DFT results

Task: estimate the optB88-vdW result for zinc-blende cadmium selenide (F4̄3m, cubic) (remark: doubtful: it includes the strain energy of another functional's geometry).
Answer: E_form -0.59 eV/atom
In experiments on CdSe (hexagonal, P63mc), the formation enthalpy is -144.8 kJ/mol, or -0.7504 eV/atom (298 K).

Task: estimate the LDA result for a sheet of Ge2SSe (Pmc21) (1 layer) (remark: doubtful: it includes the strain energy of another functional's geometry).
Answer: E_form -0.16 eV/atom

Q: What does GGA-PBEsol give for monoclinic HfZr₇C₃N₅ (Cm, monoclinic)?
A: The E_form is -1.63 eV/atom.

Q: What does SevenNet-l3i5 (machine-learned potential) give for monoclinic Ga₂ScAlO₆ (Cm, monoclinic)?
A: The E_form is -2.54 eV/atom.

Q: What does PET-OMat-S+D3(BJ) (machine-learned potential) give for an ultrathin sheet of monoclinic Hf₂ZrS₆ (C2/m, monoclinic) (1 layer)?
A: The E_form is -1.60 eV/atom.

Task: estimate the PET-OMat-S (machine-learned potential) result for trigonal Rb₂PtC₂ (P3̄m1, trigonal).
Answer: E_form -0.14 eV/atom

Task: estimate the PET-OMat-S (machine-learned potential) result for tungstenite (tungsten disulfide) (P6₃/mmc, hexagonal) (remark: doubtful: it includes the strain energy of another functional's geometry).
Answer: E_form -0.81 eV/atom
Experimentally, it has a formation enthalpy of -259.4 kJ/mol, or -0.8962 eV/atom (thermochemical tables).

Task: estimate the LDA result for tetragonal Al₂AsPO₈ (I4̄, tetragonal) (remark: doubtful: it includes the strain energy of another functional's geometry).
Answer: E_form -2.46 eV/atom

Q: What does GGA-PBEsol give for hexagonal TiNbN₂ (P6̄m2, hexagonal)?
A: The E_form is -1.50 eV/atom.

Q: What does LDA give for Pd2Au3Ag (C2/m) (remark: doubtful: it includes the strain energy of another functional's geometry)?
A: The E_form is -0.03 eV/atom.

Q: What does PET-OMAD-S (machine-learned potential) give for monoclinic ScTaPbGe₃ (C2, monoclinic)?
A: The E_form is -0.17 eV/atom.

Task: estimate the GGA-PBE result for beta-silicon nitride (remark: doubtful: it includes the strain energy of another functional's geometry).
Answer: E_form -1.00 eV/atom
Experiment gives it a formation enthalpy of -828 kJ/mol (powder, 298.15 K, fluorine combustion calorimetry).

Task: estimate the PBE+D3(BJ) result for cubic ordered InSb₀.₂₅As₀.₇₅ (P4̄3m, cubic).
Answer: E_form -0.11 eV/atom

Q: What does PW91 give for CdZnTe2 (R3m) (remark: doubtful: it includes the strain energy of another functional's geometry)?
A: The E_form is -0.45 eV/atom.

Q: What does GGA-PBEsol give for tetragonal Ti₂TaNbRu₈Al₄ (I4/mmm, tetragonal) (remark: doubtful: it includes the strain energy of another functional's geometry)?
A: The E_form is -0.70 eV/atom.

Task: estimate the GGA-PBEsol result for hexagonal IrCu (P6̄m2, hexagonal).
Answer: E_form 0.14 eV/atom

Q: What does MACE-MPA-0 (machine-learned potential) give for tetragonal SnCuO₂ (P4mm, tetragonal) (remark: doubtful: it includes the strain energy of another functional's geometry)?
A: The E_form is -0.95 eV/atom.

Task: estimate the LDA result for SnSi3 (P3m1) (remark: doubtful: it includes the strain energy of another functional's geometry).
Answer: E_form 0.15 eV/atom

Q: What does GGA-PBE give for monoclinic ordered Hf₀.₅Ti₀.₅Si₂ (P2₁/m, monoclinic) (remark: doubtful: it includes the strain energy of another functional's geometry)?
A: The E_form is -0.54 eV/atom.

Q: What does GGA-PBE give for orthorhombic Hf₂ZrTiO₈ (C222, orthorhombic)?
A: The E_form is -3.41 eV/atom.

Task: estimate the rev-vdW-DF2 result for orthorhombic TiNbSi₄ (Amm2, orthorhombic) (remark: doubtful: it includes the strain energy of another functional's geometry).
Answer: E_form -0.46 eV/atom

Q: What does MACE-MPA-0 (machine-learned potential) give for orthorhombic Si₂As₂O (Cmc2₁, orthorhombic)?
A: The E_form is -0.73 eV/atom.

Q: What does TPSS give for In2Sc3AlN6 (Cm) (remark: doubtful: it includes the strain energy of another functional's geometry)?
A: The E_form is -1.07 eV/atom.

Task: estimate the rev-vdW-DF2 result for Ge4S2SeTe (Pm).
Answer: E_form -0.25 eV/atom

Task: estimate the PBEsol+D3 result for trigonal Cd₆SeS₅ (P31m, trigonal).
Answer: E_form -0.69 eV/atom

Q: What does GGA-PBE give for tistarite (titanium(III) oxide)?
A: The E_form is -2.89 eV/atom.
In experiments on it, the formation enthalpy is -1521.6 kJ/mol (298 K).

Q: What does PET-OMat-S (machine-learned potential) give for Al6S7 (P21/m)?
A: The E_form is -0.82 eV/atom.

Q: What does SevenNet-l3i5 (machine-learned potential) give for Fe2Pt8CoNi5 (I-42m)?
A: The E_form is -0.08 eV/atom.

Task: estimate the GGA-PBE result for Ga7Te10 (R32).
Answer: E_form -0.34 eV/atom
Experimentally, it has a formation enthalpy of -0.584 eV per atom (relying on a tabulated enthalpy of Ga₂Te₃, at 298 K, by the electromotive force method).

Q: What does GGA-PBEsol give for monoclinic ordered Sn₀.₇₅Si₀.₂₅O₂ (P2/m, monoclinic)?
A: The E_form is -1.92 eV/atom.

Q: What does LDA give for cubic CsO₄Cl (remark: doubtful: it includes the strain energy of another functional's geometry)?
A: The E_form is -0.97 eV/atom.
As measured, CsO4Cl (Pnma) has a formation enthalpy of -105.81 kcal/mol (298 K).

Q: What does WC give for rhombohedral bismuth ferrite (R3c, rhombohedral) (remark: not the ground state; doubtful: it includes the strain energy of another functional's geometry)?
A: The E_form is -1.18 eV/atom.